DFT (r2SCAN) run on BeAg2SnTe4 (space group I-42m, #121) (remark: without LO-TO splitting) finished: highest zone-center phonon frequency = 441 cm-1
GLLB-SC run on half-Heusler TiPtGe (space group F-43m, #216) finished: calculated band gap = 1.4 eV
GFN1-xTB (tight binding) run on InGa4As5 (space group I-4m2) (remark: without LO-TO splitting) finished: highest zone-center phonon frequency = 254 cm-1
PET-MAD-S 1.6 (machine-learned potential) run on CaAgMgSi2 (space group I-4m2, #119) finished: volume = 20 Å³/atom
BEEF-vdW run on VFe2Rh (space group I4/mmm, #139) (remark: doubtful) finished: volume = 13 Å³/atom
rVV10 run on Y3C2 (space group R-3m, #166) finished: formation energy = -0.4 eV/atom
DFT (r2SCAN) run on AgTaCl6 (space group R-3, #148) finished: lowest optical phonon at the zone centre (negative if imaginary) = 47.62 cm⁻¹
DFT (r2SCAN) run on NaLiMgTe2 (space group I-4m2, #119) finished: formation energy = -1.1 eV/atom
hybrid DFT (HSE06) run on TiNbSnC (space group P-3m1) finished: formation energy = -0.7 eV/atom
r2SCAN-L run on LaHgHfP3 (space group P2_1/m, #11), lattice fixed to that of LaHgHfAs3 finished: density of states within about 0.4 eV of the Fermi level = 0.169 states/eV per atom
TASK run on BaAl2C2 (space group P-3m1, #164), lattice fixed to that of SrAl2C2 (remark: doubtful: so small a gap may close between the k-points) finished: calculated band gap = 0.0 eV
r2SCAN+SOC run on Mg2ZrIn (space group P4/mmm) finished: formation energy = -0.3 eV/atom
DFT-PBEsol run on ScTaO2 (space group R3m, #160) finished: resistivity from phonons at 300 K (in the basal plane) = 32.59 μΩ cm, resistivity from phonons at 300 K (along c) = 211.8 μΩ cm, electron-phonon coupling constant λ = 0.518, electrons' mean free path at 300 K = 6.121 nm
DFT (r2SCAN) run on K3Rh3TeSe5 (space group Cm) (remark: doubtful) finished: mean electron effective mass = 0.33 m_e
r2SCAN+SOC run on Li2ThPbSe4 (space group P2/m) finished: hole mass (harmonic mean over directions) = 0.648 m_e
PBEsol+D3(BJ)-ATM run on MgTe (space group F-43m, #216), +2% [001] uniaxial strain, lateral dimensions fixed finished: calculated smallest direct gap = 2.388 eV; vs lab value: unstrained MgTe (F-43m): band gap 3.6 eV
r2SCAN+rVV10 run on WTiS2Se2 (space group R3m, #160) finished: volume = 20 Å³/atom
DFT-PBEsol run on Au3Cu2Ag (space group C2/m, #12) finished: density = 15.09 g/cm³, mean distance to the nearest neighbour = 2.714 Å, lattice constant a = 8.721 Å, lattice constant c = 5.577 Å, β of the conventional cell = 106.6 °, mean distance from Cu to its 12 nearest neighbours = 2.767 Å
HSE03 run on WNbSi4 (space group P4/nmm, #129) finished: calculated band gap = 0.0 eV
vdW-DF3-opt2 run on HgTe (space group F-43m, #216), (110) biaxial strain, ε_∥ = +1.5%, ε_⊥ = 0 finished: energy relative to the unstrained cell = 4.114 meV/atom, mean in-plane stress, positive in tension = 1.196 GPa
DFT-PBEsol run on ScLiS2 (space group R-3m, #166) finished: volume = 22 Å³/atom
DFT-PBEsol run on defect chalcopyrite CdAl2Te4 (space group I-4, #82) finished: hole mass (harmonic mean over directions) = 0.285 m_e, shear modulus (Hill average) = 17.06 GPa, Young's modulus (Hill average) = 43.04 GPa, elastic constant C11 = 44.19 GPa, elastic constant C12 = 18.93 GPa
HSE06+D3(BJ) run on MgSnO3 (space group P2_1/m, #11), +3% (001) biaxial strain finished: calculated smallest direct gap = 3.545 eV, energy relative to the unstrained cell = 10.54 meV/atom, mean in-plane stress, positive in tension = 4.104 GPa
PBEsol+D3 run on MgGeN2 (space group R-3m) (remark: without LO-TO splitting) finished: highest zone-center phonon frequency = 673 cm-1